First-principles data

1. Cd4SSe2Te (C2/m): PET-OMAD-S (machine-learned potential) cell volume per atom 22.9 Å^3/atom
2. Nb5Ni (Cmmm), external pressure of 15 GPa: vdW-DF3-opt1 cell volume per atom 15.3 Å^3/atom [lab value: Nb5Ni (Fd-3m) at ambient pressure: volume 16.44 Å³/atom (diffraction)]
3. copper germanium sulphide (Imm2), -1.2% strain applied along the [001] axis: r2SCAN cell volume per atom 18.3 Å^3/atom
4. CoPt2Ni (P2/m), +2.4% (001) biaxial strain: r2SCAN cell volume per atom 13.9 Å^3/atom